DFT results

trigonal In3Ni2 (P-3m1), at a pressure of 8 GPa by DFT (r2SCAN) -> density of states within about 0.2 eV of the Fermi level 0.290 states/eV per atom
cubic AuFe6Eu12 (Im-3) by PBE+U -> formation energy 0.21 eV/atom
trigonal ordered Cd0.5Zn0.5Se (P3m1) by CHGNet 0.3.0+D3(BJ) (machine-learned potential) (remark: without LO-TO splitting) -> highest zone-center phonon 191 cm-1
boehmite (HAlO2) (Cmc21), (010) in-plane biaxial strain of +0.8% by mBJ (remark: doubtful) -> hole mass (harmonic mean over directions) 1.422 m_e
trigonal CuAg2Ge (P3m1), at a pressure of 5 GPa by DFT (r2SCAN) (remark: doubtful) -> mean Fermi velocity 9.431 10⁵ m/s
NbP (I41md), -3% biaxial strain in the (001) plane by revPBE -> volume 15.6 Å³/atom
rhombohedral AlGaSe3 (R32) by MACE-MPA-0+D3(BJ) (machine-learned potential) -> shear modulus (Hill average) 25.96 GPa, Young's modulus (Hill average) 69.93 GPa, elastic constant C11 119.3 GPa, elastic constant C12 65.54 GPa, elastic constant C13 47.19 GPa, elastic constant C33 128.1 GPa
Cu2NiWO6 (R3) by DFT (PBEsol) -> volume 10.1 Å³/atom
hexagonal dirubidium telluride (P63/mmc), lattice fixed to that of K2Te by DFT (LDA) -> mean distance to the nearest neighbour 3.402 Å, mean distance from the Rb site to its first shell of neighbours 3.678 Å
tetragonal ordered GaP0.5Sb0.5 (P-4m2), (001) in-plane biaxial strain of +1.5% by PBE+D4 -> energy relative to the unstrained cell 3.468 meV/atom, mean in-plane stress, positive in tension 1.467 GPa
trigonal ordered Mg0.5Cd0.5Te (P3m1), -3% uniaxial deformation along [11-20] by PET-MAD-S 1.6 (machine-learned potential) -> energy relative to the unstrained cell 3.452 meV/atom, uniaxial stress, positive in tension -1.068 GPa
GaLuO3 (R-3) by DFT (PBEsol) -> volume 11.5 Å³/atom
Al2B3N4P (Imm2) by PBE+D3 -> hole mass (harmonic mean over directions) 0.424 m_e
monoclinic ordered CdS0.75Te0.25 (Cm), at a pressure of 4 GPa by DFT (PBEsol) (remark: doubtful: it relaxed to a cell whose proportions differ from the given one's by over 8%) -> volume 24.4 Å³/atom
orthorhombic CuLaSrO4 (Cmmm), (001) in-plane biaxial strain of -1.6% by DFT (r2SCAN) -> volume 13.0 Å³/atom
orthorhombic ordered Sn0.25Si0.75O2 (Cmmm), lattice fixed to that of GeSi3O8 by HSE06@PBE -> calculated smallest direct gap 6.173 eV
tetragonal ordered InP0.5As0.5 (P-4m2) by r2SCAN+D4 -> lowest optical phonon at the zone centre (negative if imaginary) 63.37 cm⁻¹
brucite-type H2CdO2 by r2SCAN+D4 -> elastic constant C33 63.30 GPa, elastic constant C44 21.01 GPa
tetragonal In3PAs2 (I-4m2), (001) in-plane biaxial strain of +1.5% by SevenNet-l3i5 (machine-learned potential) -> lowest optical phonon at the zone centre (negative if imaginary) 56.62 cm⁻¹
trigonal ordered Cd0.5Hg0.5Te (P3m1), (0001) in-plane biaxial strain of -2% by Stillinger-Weber (force field) -> energy relative to the unstrained cell 6.457 meV/atom, mean in-plane stress, positive in tension -1.566 GPa
orthorhombic Ta3HfSi8 (Amm2) by DFT (PBE) -> volume 15.4 Å³/atom
orthorhombic ordered W0.25Mo0.75Te2 (Imm2), (010) in-plane biaxial strain of -1% by rev-vdW-DF2 -> longest distance from Te to its first shell of neighbours 2.731 Å, strain normal to the (010) plane 0.500 %
In2NAs (P-4m2), on the lattice of In2NP by DFT (PBEsol) (remark: doubtful) -> density of states within about 0.2 eV of the Fermi level 0.138 states/eV per atom
hexagonal ScBN2 (P-6m2) by vdW-DF2 -> volume 16.3 Å³/atom
tetragonal ordered Sr2AlTa0.5Nb0.5O6 (I4/mmm) by r2SCAN+rVV10 -> volume 11.9 Å³/atom
Bi2SnSe4, 2D sheet by DFT (PBEsol) (remark: doubtful) -> ionization potential 5.19 eV
SiSn (P63mc) by GFN1-xTB (tight binding) -> energy relative to the I-4m2 structure 296.2 meV/atom
IrRhCo2 (Cm) by optB86b-vdW -> calculated band gap 0.00 eV
orthorhombic VTiGe4 (F222), +3% uniaxial deformation along [010] by DFT (r2SCAN) -> lattice constant a 4.912 Å, lattice constant b 8.762 Å, lattice constant c 8.624 Å, density 6.966 g/cm³, mean distance to the nearest neighbour 2.582 Å, shortest distance from V to its first shell of neighbours 2.591 Å
trigonal VTiHfN3 (P3m1) by AM05 -> calculated band gap 0.00 eV
trigonal Bi2Mg2Yb (P-3m1) by PW91 -> calculated band gap 0.00 eV [measured: band gap = 0.2 eV (powder, thermal gap from Arrhenius fit of intrinsic resistivity)]
Al2PSb (R3m), at 4 GPa by DFT (r2SCAN) -> calculated band gap 0.63 eV